First-principles data

- InB3N2As2 [Pmm2]: rev-vdW-DF2 (remark: doubtful: the gap is so narrow that the bands may be inverted) directionally averaged hole effective mass (harmonic mean) 0.212 mₑ
- TiTa2Ge2 [P4/mbm], +6.75% shear strain between [001] and [100]: r2SCAN mean NN distance 2.561 Å, shortest Ti nearest-neighbour distance 2.627 Å, d_max from Ti to its first coordination shell 2.637 Å
- MoCr2Ge [Ama2], -3% biaxial strain in the (010) plane: r2SCAN average volume per atom 12 Å^3/atom
- ordered In0.5Ga0.5As [P3m1], +1.6% biaxial strain in the (10-10) plane: r2SCAN average volume per atom 26 Å^3/atom
- C14 Laves phase TaCo2: r2SCAN lattice constant a 4.711 Å, lattice parameter c 7.707 Å, volumetric mass density 13.40 g/cm3, mean NN distance 2.482 Å, shortest Co nearest-neighbour distance 2.346 Å, d_max from Co to its first coordination shell 2.365 Å; vs experimental value: a = 4.797, c = 7.827 Å (α, MgZn2 type, X-ray diffraction); TaCo2 (α, MgZn2 type, P63/mmc): density 12.73 g/cm³ (X-ray density, X-ray diffraction)
- PrMo2Si2C [P4/mmm]: r2SCAN N(E) within ~0.2 eV of E_F 0.463 states/eV per atom
- Cs2PbZn2S4 [C2/m], +1.6% biaxial strain in the (001) plane, other dimensions held: r2SCAN-L CBM effective mass 0.54 mₑ
- CoNiZrSi2 [F222]: HSE06 computed band gap 0.0 eV
- hexagonal SrNiO3 [P6_3/mmc], at 3 GPa: HSE06 lattice constant a 5.337 Å, lattice parameter c 4.705 Å, volumetric mass density 5.561 g/cm3, mean NN distance 2.010 Å, shortest Ni nearest-neighbour distance 1.845 Å, d_max from Ni to its first coordination shell 1.845 Å; vs experimental value: SrNiO3 (P63/mmc) at ambient pressure: a = 5.355, c = 4.86 Å
- InGa3PSb3 [Amm2], +3% biaxial strain in the (100) plane: PBEsol elastic strain energy 16.12 meV atom⁻¹, mean in-plane stress (negative in compression) 3.046 GPa
- MgZn3STe3 [Amm2], -2% uniaxial strain along [100]: TPSSh computed direct gap E_g,dir 1.201 eV
- GaGe [F-43m], on the lattice of SnGe: r2SCAN (remark: without LO-TO splitting) highest optical phonon frequency at Γ 125 cm⁻¹
- MoPd5Te [P4/mmm]: HSE06 computed band gap 0.0 eV
- perovskite SrVO3: PBEsol+DMFT computed band gap 0.0 eV
- RbZnInCl6 [P312]: DD-r2SCANH computed direct gap E_g,dir 7.104 eV
- LaLuSi2 [Amm2]: PBEsol transverse wave speed c_T in a polycrystalline solid 2.695 km/s, Debye temperature from elastic constants 316.7 K
- Co3Ni2Cu [C2/m]: SevenNet-0 (machine-learned potential) heat of formation 0.1 eV atom⁻¹
- Nb8Mn [Fmmm], at 4 GPa: HSE06 N(E) within ~0.2 eV of E_F 0.906 states/eV per atom
- Ag2NiPbO4 [P2/m], on the lattice of Na2NiPbO4: HSE06 maximum atom-resolved spin moment 1.725 μB
- VRu3 [I4/mmm]: PBEsol N(E) within ~0.2 eV of E_F 1.101 states/eV per atom, mean magnitude of the group velocity on the Fermi surface 4.266 10⁵ m/s
- orthorhombic HgO: HSE06+D3(BJ) strong-absorption onset (α = 10 μm⁻¹) 3.529 eV, optical reflectivity at a wavelength of 589 nm 17.61 %, RI at 589 nm 2.446, 589 nm extinction coefficient 0.000, RI at 193 nm 2.175, 193 nm extinction coefficient 1.339; vs experimental value: refractive index 2.5 (montroydite, orthorhombic, at 589 nm, single value)
- Bi4P2Se3 [P-3m1]: MACE-MPA-0+D3(BJ) (machine-learned potential) heat of formation -0.2 eV atom⁻¹
- LaNiO6Cl [P312]: HSE06 (remark: not the ground state) G_VRH 58.69 GPa, Young's modulus (Voigt–Reuss–Hill average) 155.7 GPa, C11 254.7 GPa, C12 130.8 GPa, C13 92.36 GPa, C33 217.4 GPa
- Tl2Se [P-3m1]: r2SCAN volumetric mass density 8.129 g/cm3, mean NN distance 3.051 Å, lattice constant a 4.453 Å, average of the 6 shortest interatomic distances from the Tl site 3.324 Å; vs experimental value: Tl2Se (tetragonal, P4/n): density 9.05 g/cm³
- Cd3ZnS4 [P-43m]: SCAN average volume per atom 24 Å^3/atom
- Ag2PdSe2 [Cmc2_1]: PBEsol volumetric mass density 8.285 g/cm3, mean NN distance 2.560 Å, lattice constant a 3.597 Å, cell length b 9.392 Å, lattice parameter c 11.39 Å, average distance from the Ag site to its first coordination shell 2.868 Å
- WCrFe [Imma]: PBEsol average volume per atom 12 Å^3/atom
- Nb2Fe3Co [P63/mmc]: PBEsol N(E) within ~0.4 eV of E_F 1.306 states/eV per atom, spin polarization near the Fermi level 7.37 %, maximum atom-resolved spin moment 0.963 μB
- Au2WSe [R-3m]: PBEsol N(E) within ~0.2 eV of E_F 1.279 states/eV per atom, mean magnitude of the group velocity on the Fermi surface 2.524 10⁵ m/s, G_VRH 25.36 GPa, Young's modulus (Voigt–Reuss–Hill average) 71.63 GPa, C11 177.3 GPa, C12 95.91 GPa
- AlNbO4 [P2_12_12], +0.5% biaxial strain in the (100) plane: SevenNet-l3i5 (machine-learned potential) average volume per atom 11 Å^3/atom
- Bi2SbGaTe6 [R3m]: MVS N(E) within ~0.2 eV of E_F 0.043 states/eV per atom
- alpha-Co [P6_3/mmc], spins parallel: PBEsol net magnetization 1.5 μB per atom; vs experimental value: Co (P63/mmc): saturation moment per atom 1.72 μB (single crystal, Magnetization curves down to 2.4 K)